DFT results

GaBP<sub>2</sub> (space group R3m) / LDA / mean atomic volume 15 Å3/atom
PtNi<sub>3</sub>Ge<sub>4</sub> (space group R3) / GGA-PBE / average DOS within approximately ±0.2 eV of the Fermi level 0.396 states/eV per atom
CaCl<sub>2</sub>, ultrathin sheet / HSE / ionization energy 9.1 eV
fluorite CdF<sub>2</sub> (space group Fm-3m), (111) in-plane biaxial strain of +2% / GGA-PBE / calculated E<sub>gap</sub> 2.8 eV; vs expt.: unstrained CdF2 (Fm-3m): band gap 8.0 eV (approximate value)
Mg<sub>4</sub>ZrN<sub>4</sub> (space group P-43m) / GGA-PBE / enthalpy of formation -0.6 eV atom⁻¹
AlPN<sub>2</sub> (space group Amm2) / PBE+D4 (remark: doubtful: it includes the strain energy of another functional's geometry) / enthalpy of formation -0.1 eV atom⁻¹
Cs4HFBr2 (space group Cmmm, orthorhombic) / GGA-PBE / D<sub>calc</sub> 3.868 g/cm³ / mean nearest-neighbor separation 3.173 angstrom / lattice parameter a 11.78 angstrom / lattice constant b 12.43 angstrom / cell length c 4.174 angstrom / ⟨d⟩ from the Br site to its 14 NNs 3.979 angstrom
CuBS<sub>2</sub> (space group R3m) / GGA-PBEsol / mean atomic volume 14 Å3/atom
CsGaRe<sub>2</sub>O<sub>6</sub> (space group P4/mmm) / GGA-PBEsol (remark: doubtful: the run may have ended in a false, metastable or unconverged electronic or spin state) / DOS spin polarization near E<sub>F</sub> -8.63 % / largest atomic spin magnetic moment 0.030 μ_B
SrCaZr2O6 (space group Imm2) / GGA-PBE / enthalpy of formation -3.3 eV atom⁻¹
InGa<sub>7</sub>P<sub>5</sub>As<sub>3</sub> (space group Cm) / GGA-PBE / calculated lowest direct band-gap energy E<sub>dir</sub> 0.767 eV
WS<sub>2</sub> (space group P6<sub>3</sub>/mmc) / PBE+D3(BJ) / lattice parameter a 3.154 angstrom / cell length c 12.13 angstrom / D<sub>calc</sub> 7.881 g/cm³ / mean nearest-neighbor separation 2.407 angstrom; vs expt.: a = 3.153, c = 12.343 Å (hexagonal 2H, powder, 300 K, X-ray PDF refinement), density 7.5 g/cm³ (tungstenite, hexagonal, 283 K)
RuNbO<sub>4</sub> (space group Cmmm), under uniaxial strain of +3.6% in the [100] direction / GGA-PBE (remark: doubtful: the average over energy may be far from the value at the Fermi level itself, and can even change the other way) / average DOS within approximately ±0.2 eV of the Fermi level 0.819 states/eV per atom
HfSiC<sub>2</sub> (space group Cm) / SevenNet-0 (machine-learned potential) (remark: without LO-TO splitting) / highest-frequency Γ mode without LO–TO splitting 878 1/cm
HfCrSb2 (space group P-3m1), +1% biaxial strain in the (0001) plane / LDA / net spin moment 0.0 Bohr magnetons per atom
MnRhAs (space group P-62m) / LAK / net spin moment 1.3 Bohr magnetons per atom
BaNa<sub>2</sub>S<sub>2</sub> (space group P-3m1) / GGA-PBEsol / θ<sub>D</sub> from the mean sound velocity 290.1 K
MgCdSe2 (space group R3m), +1% biaxial strain in the (10-10) plane / r²SCAN (remark: without LO-TO splitting) / highest-frequency Γ mode without LO–TO splitting 276 1/cm
GdAuSb<sub>2</sub> (space group P4/nmm) / MACE-MPA-0 (machine-learned potential) / mean atomic volume 25 Å3/atom
WMoSe<sub>4</sub>, ultrathin sheet, uniaxial strain ε<sub>xx</sub> = +0.75%, x ∥ shortest lattice vector / GGA-PBEsol (remark: doubtful: the k-points may have missed a band edge, or a crossing of bands) / ionization energy 5.3 eV
Sc<sub>2</sub>RuBiO<sub>6</sub> (space group R3), (0001) in-plane biaxial strain of +0.75% / GGA-PBE / lattice parameter a 5.519 angstrom / cell length c 14.61 angstrom / D<sub>calc</sub> 6.410 g/cm³ / mean nearest-neighbor separation 2.087 angstrom / shortest center-to-vertex distance in the Sc coordination polyhedron 2.066 angstrom / maximum distance from Sc to its first-shell neighbors 2.260 angstrom
MgSnN<sub>2</sub> (space group R3m) / PW91 / single-crystal elastic constant C44 42.40 GPa
PtAg2 (space group Fm-3m) / GGA-PBE / mean atomic volume 21 Å3/atom
NaCrSe<sub>2</sub> (space group R-3m), under uniaxial strain of +1.5% in the [1-100] direction / LDA / largest atomic spin magnetic moment 3.329 μ_B; vs expt.: unstrained NaCrSe2 (R-3m): ordered moment 2.36 μB (for Cr, powder neutron diffraction)